{"formula": "rock salt PbTe", "sg": "Fm-3m", "xc": "rVV10", "formation energy per atom [eV/atom]": -0.40, "experimental value": "formation enthalpy -69.5 kJ/mol"}
{"formula": "Cs2HgSn3Se8", "sg": "P212121", "xc": "RPBE", "remark": "it relaxed far from the starting structure", "formation energy per atom [eV/atom]": -0.59}
{"formula": "AuSe", "sg": "C2/m", "xc": "BEEF-vdW, with its ensemble's spread", "formation energy per atom [eV/atom]": -0.10, "experimental value": "formation enthalpy -8.36 kJ/mol (with 3–5% of the gold replaced by silver, at 298 K, by solid-state galvanic cells)"}
{"formula": "EuGa2Se4", "sg": "Fddd", "xc": "r2SCAN+D4", "formation energy per atom [eV/atom]": -1.21}
{"formula": "euclase (BeAlSiO4(OH))", "xc": "r2SCAN0", "formation energy per atom [eV/atom]": -2.85, "experimental value": "formation enthalpy -2533 kJ/mol, or -2.9169 eV/atom (euclase, 298 K)"}
{"formula": "LiBa4Ga5Se12", "sg": "P-421c", "xc": "SCAN", "formation energy per atom [eV/atom]": -1.38}
{"formula": "2-MnP4", "sg": "P-1", "xc": "rev-vdW-DF2", "formation energy per atom [eV/atom]": -0.42}
{"formula": "Ba2InSbSe5", "sg": "Cmc21", "xc": "rVV10", "formation energy per atom [eV/atom]": -1.20}
{"formula": "SrSn2Se4", "sg": "Fdd2", "xc": "BLYP", "remark": "it relaxed far from the starting structure", "formation energy per atom [eV/atom]": -0.84}
{"formula": "wakefieldite-(Nd) (NdVO4)", "xc": "LDA", "formation energy per atom [eV/atom]": -3.28}
{"formula": "Ga4SnSe7", "sg": "Pc", "xc": "LAK", "formation energy per atom [eV/atom]": -0.68}
{"formula": "K2Mg(CO3)2", "sg": "R-3m", "xc": "MS2", "formation energy per atom [eV/atom]": -1.93}
{"formula": "B2 RhAl", "sg": "Pm-3m", "xc": "PBE", "formation energy per atom [eV/atom]": -1.08, "experimental value": "formation enthalpy -212.7 kJ/mol (powder, direct synthesis calorimetry)"}
{"formula": "cubic Laves phase ZrCo2", "xc": "MS2", "formation energy per atom [eV/atom]": -0.29, "experimental value": "formation enthalpy -107 kJ/mol (298 K, direct synthesis calorimetry)"}
{"formula": "3R-ZrCl2", "xc": "r2SCAN", "formation energy per atom [eV/atom]": -1.96, "experimental value": "ZrCl2 (phase not stated): formation enthalpy -502 kJ/mol (298.15 K)"}
{"formula": "CsSCN", "sg": "Pnma", "xc": "revTPSS", "formation energy per atom [eV/atom]": -0.48, "experimental value": "formation enthalpy -50 kcal/mol, or -0.542 eV/atom (298 K, thiocyanate)"}
{"formula": "TaCl4", "sg": "C2/m", "xc": "rVV10", "formation energy per atom [eV/atom]": -1.51, "experimental value": "formation enthalpy -705 kJ/mol (monoclinic, 298 K)"}
{"formula": "orthorhombic LiBH4", "xc": "rev-vdW-DF2", "formation energy per atom [eV/atom]": -0.34, "experimental value": "formation enthalpy -0.325 eV/atom (298 K)"}
{"formula": "Na2SO3", "sg": "P-3", "xc": "r2SCAN", "formation energy per atom [eV/atom]": -1.79, "experimental value": "formation enthalpy -260.6 kcal/mol (hexagonal)"}
{"formula": "Th7Rh3", "sg": "P63mc", "xc": "LDA", "formation energy per atom [eV/atom]": -0.54, "experimental value": "formation enthalpy -757.3 kJ/mol (hexagonal, 298 K)"}
{"formula": "Na2Ga2GeS6", "sg": "Fdd2", "xc": "LDA", "formation energy per atom [eV/atom]": -0.83}
{"formula": "marcasite-type RuAs2", "sg": "Pnnm", "xc": "PBE+D3", "formation energy per atom [eV/atom]": -0.42}
{"formula": "LaCuOSe", "sg": "P4/nmm", "xc": "optB86b-vdW", "formation energy per atom [eV/atom]": -2.11}
{"formula": "matlockite-type PbBrF", "xc": "HSEsol", "formation energy per atom [eV/atom]": -1.72}